DFT results

Crystal	Space group	Case	Functional	Remark	Result	lab value
Si2N2O	Cmc21	-	PET-OMat-S (machine-learned potential)	-	average lattice thermal conductivity at 300 K 70.66 W/m·K; lattice thermal conductivity (κ$_{xx}$ + κ$_{yy}$ + κ$_{zz}$)/3 at 300 K with one isotope per element 71.72 W/m·K	-
Na2Te	Fm-3m	at 4.5 GPa	PET-OMAD-S (machine-learned potential)	-	average lattice thermal conductivity at 300 K 7.004 W/m·K; lattice thermal conductivity (κ$_{xx}$ + κ$_{yy}$ + κ$_{zz}$)/3 at 300 K with one isotope per element 7.161 W/m·K	-
AlGa$_2$P$_3$	Imm2, #44	-	PET-MAD-S 1.6+D3(BJ) (machine-learned potential)	-	average lattice thermal conductivity at 300 K 48.77 W/m·K; lattice thermal conductivity (κ$_{xx}$ + κ$_{yy}$ + κ$_{zz}$)/3 at 300 K with one isotope per element 49.92 W/m·K	-
BN	F-43m	-	DFT (PBEsol)	-	average lattice thermal conductivity at 300 K 883.4 W/m·K; lattice thermal conductivity (κ$_{xx}$ + κ$_{yy}$ + κ$_{zz}$)/3 at 300 K with one isotope per element 1851 W/m·K	thermal conductivity = 740 W/(m K) (cubic, 296 K)
half-Heusler NiScSb	F$\bar{4}$3m, #216	ε_[001] = +2.4%, uniaxial	PET-OMat-S+D3(BJ) (machine-learned potential)	-	average lattice thermal conductivity at 300 K 13.55 W/m·K; in-plane (⊥ c) lattice thermal conductivity at 300 K 14.24 W/m·K; c-axis κ$_{lat}$ at 300 K 12.18 W/m·K; lattice thermal conductivity (κ$_{xx}$ + κ$_{yy}$ + κ$_{zz}$)/3 at 300 K with one isotope per element 14.00 W/m·K	unstrained NiScSb (F-43m): thermal conductivity = 8.1 W/(m K) (295 K, measured total)
zinc-blende ZnS	-	(001) plane strained biaxially by +1%	PET-OMAD-S (machine-learned potential)	-	average lattice thermal conductivity at 300 K 43.28 W/m·K; in-plane (⊥ c) lattice thermal conductivity at 300 K 42.61 W/m·K; c-axis κ$_{lat}$ at 300 K 44.61 W/m·K; lattice thermal conductivity (κ$_{xx}$ + κ$_{yy}$ + κ$_{zz}$)/3 at 300 K with one isotope per element 49.60 W/m·K	unstrained ZnS (cubic, F-43m): thermal conductivity = 0.27 W/(cm K) (300 K); unstrained ZnS (zincblende, F-43m): thermal conductivity = 26.5 W/(m K) (273 K)
half-Heusler lithium zinc arsenide	F$\bar{4}$3m, #216	-	PET-MAD-S 1.6+D3(BJ) (machine-learned potential)	-	average lattice thermal conductivity at 300 K 7.946 W/m·K; lattice thermal conductivity (κ$_{xx}$ + κ$_{yy}$ + κ$_{zz}$)/3 at 300 K with one isotope per element 8.178 W/m·K	-
BAlP$_2$	P$\bar{4}$m2, #115	-	PET-OMAD-S (machine-learned potential)	-	average lattice thermal conductivity at 300 K 49.58 W/m·K; in-plane (⊥ c) lattice thermal conductivity at 300 K 59.07 W/m·K; c-axis κ$_{lat}$ at 300 K 30.61 W/m·K; lattice thermal conductivity (κ$_{xx}$ + κ$_{yy}$ + κ$_{zz}$)/3 at 300 K with one isotope per element 50.32 W/m·K	-
zinc-blende CdTe	F-43m	-	DFT (PBEsol)	-	average lattice thermal conductivity at 300 K 6.476 W/m·K; lattice thermal conductivity (κ$_{xx}$ + κ$_{yy}$ + κ$_{zz}$)/3 at 300 K with one isotope per element 6.637 W/m·K	thermal conductivity = 0.06 W/(cm K), or 6 W/(m K) (298 K, approximate value)
Al3AsSb2	P3m1	+1.5% uniaxial strain along [0001]	PET-OMAD-S (machine-learned potential)	-	average lattice thermal conductivity at 300 K 27.67 W/m·K; in-plane (⊥ c) lattice thermal conductivity at 300 K 29.26 W/m·K; c-axis κ$_{lat}$ at 300 K 24.49 W/m·K; lattice thermal conductivity (κ$_{xx}$ + κ$_{yy}$ + κ$_{zz}$)/3 at 300 K with one isotope per element 28.07 W/m·K	-
rock-salt PbSe	Fm-3m	-	DFT (PBEsol)	-	average lattice thermal conductivity at 300 K 2.024 W/m·K; lattice thermal conductivity (κ$_{xx}$ + κ$_{yy}$ + κ$_{zz}$)/3 at 300 K with one isotope per element 2.035 W/m·K	thermal conductivity = 1.7 W/(m K) (298 K, lattice part)
delafossite copper(I) aluminate	R$\bar{3}$m, #166	ε_[11$\bar{2}$0] = -0.75%, uniaxial	PET-OMAD-S (machine-learned potential)	-	average lattice thermal conductivity at 300 K 48.75 W/m·K; in-plane (⊥ c) lattice thermal conductivity at 300 K 46.04 W/m·K; c-axis κ$_{lat}$ at 300 K 54.18 W/m·K; lattice thermal conductivity (κ$_{xx}$ + κ$_{yy}$ + κ$_{zz}$)/3 at 300 K with one isotope per element 49.34 W/m·K	unstrained CuAlO2 (delafossite, R-3m): thermal conductivity = 3.5 W/(m K) (298 K, bulk material)
alpha-quartz silicon dioxide	-	at 4 GPa	PET-OMAD-S (machine-learned potential)	-	average lattice thermal conductivity at 300 K 10.10 W/m·K; in-plane (⊥ c) lattice thermal conductivity at 300 K 6.806 W/m·K; c-axis κ$_{lat}$ at 300 K 16.69 W/m·K; lattice thermal conductivity (κ$_{xx}$ + κ$_{yy}$ + κ$_{zz}$)/3 at 300 K with one isotope per element 10.13 W/m·K	SiO2 (low quartz, P3121) at ambient pressure: thermal conductivity = 6.5 W/(m K) (single crystal, in the basal plane, 298 K), thermal conductivity = 10 W/(m K) (single crystal, along c, 298 K); SiO2 (quartz, P3121) at ambient pressure: thermal conductivity = 7.6 W/(m K) (293 K)
BAl2PAs2	P3m1	-	PET-OMat-S (machine-learned potential)	doubtful	average lattice thermal conductivity at 300 K 37.24 W/m·K; in-plane (⊥ c) lattice thermal conductivity at 300 K 41.35 W/m·K; c-axis κ$_{lat}$ at 300 K 29.03 W/m·K; lattice thermal conductivity (κ$_{xx}$ + κ$_{yy}$ + κ$_{zz}$)/3 at 300 K with one isotope per element 37.46 W/m·K	-
Al$_2$BP$_3$	I$\bar{4}$m2, #119	-	PET-OMat-S (machine-learned potential)	-	average lattice thermal conductivity at 300 K 45.53 W/m·K; in-plane (⊥ c) lattice thermal conductivity at 300 K 49.55 W/m·K; lattice thermal conductivity (κ$_{xx}$ + κ$_{yy}$ + κ$_{zz}$)/3 at 300 K with one isotope per element 45.89 W/m·K	-
Al$_3$PAs$_2$	P3m1, #156	(10$\bar{1}$0) plane strained biaxially by +2%	PET-OMat-S+D3(BJ) (machine-learned potential)	-	average lattice thermal conductivity at 300 K 47.48 W/m·K; in-plane (⊥ c) lattice thermal conductivity at 300 K 52.74 W/m·K; c-axis κ$_{lat}$ at 300 K 36.96 W/m·K; lattice thermal conductivity (κ$_{xx}$ + κ$_{yy}$ + κ$_{zz}$)/3 at 300 K with one isotope per element 47.48 W/m·K	-